At the DFT (PBE) level, TaNb4C5 (C2/m) shows a N(E) within ~0.2 eV of EF of 0.346 states/eV per atom. According to RPBE, NiCoGeSi (Pm, monoclinic) has a N(E) within ~0.2 eV of EF of 0.400 states/eV per atom. According to r²SCAN+SOC, YNbSi2 (Pmc21) has a N(E) within ~0.2 eV of EF of 0.253 states/eV per atom. At the DFT (PBEsol) level, Al2SrSi2 (P-3m1, trigonal) (+2% uniaxial strain along [0001]) shows a N(E) within ~0.2 eV of EF of 0.142 states/eV per atom, an energy difference ΔE with respect to the unstrained lattice of 2.421 meV atom⁻¹ and a tension-positive uniaxial stress of 1.797 GPa. Experiment gives unstrained SnPtMn (cubic half-Heusler, F-43m) an ordered moment of 3.52 μB (for Mn, 2 K, powder neutron diffraction). According to LAK, C1b SnPtMn (+2% biaxial strain in the (111) plane) has a N(E) within ~0.2 eV of EF of 0.471 states/eV per atom, an average electron speed at the Fermi level of 7.197 10⁵ m/s, a spin polarisation near the Fermi level of -13.49 % and a maximum local spin moment of 4.036 Bohr magnetons. At the LAK level, Nb2TaTiN4 (P2/m, monoclinic) (at 2.5 GPa) shows a N(E) within ~0.2 eV of EF of 0.446 states/eV per atom. In the lab, FeTiO3 (R-3) shows an ordered moment of 4 μB (ilmenite, for Fe). At the DFT (PBEsol) level, ilmenite FeTiO3 shows a N(E) within ~0.2 eV of EF of 0.442 states/eV per atom, a spin polarisation near the Fermi level of -100 % and a maximum local spin moment of 3.567 Bohr magnetons. At the DFT (PBEsol) level, PtLu2Li (Fm-3m, cubic) (on the lattice of LiSc2Pt) shows a N(E) within ~0.2 eV of EF of 0.610 states/eV per atom and an average electron speed at the Fermi level of 3.185 10⁵ m/s. According to RPBE, RuWN2 (Pmm2, orthorhombic) has a N(E) within ~0.2 eV of EF of 0.596 states/eV per atom and an average electron speed at the Fermi level of 2.930 10⁵ m/s. According to DFT (PBE), NiTiZr2Si4 (Pm, monoclinic) has a N(E) within ~0.2 eV of EF of 0.507 states/eV per atom. At the PBE+D3(BJ) level, ReTiSe4 (P-6m2, hexagonal) (at 0.5 GPa) shows a N(E) within ~0.2 eV of EF of 0.688 states/eV per atom, a spin polarisation near the Fermi level of 23.66 % and a maximum local spin moment of 0.256 Bohr magnetons. According to DFT (PBE), NbTaN (Cm, monoclinic) (+3% biaxial strain in the (001) plane) has a N(E) within ~0.2 eV of EF of 0.381 states/eV per atom.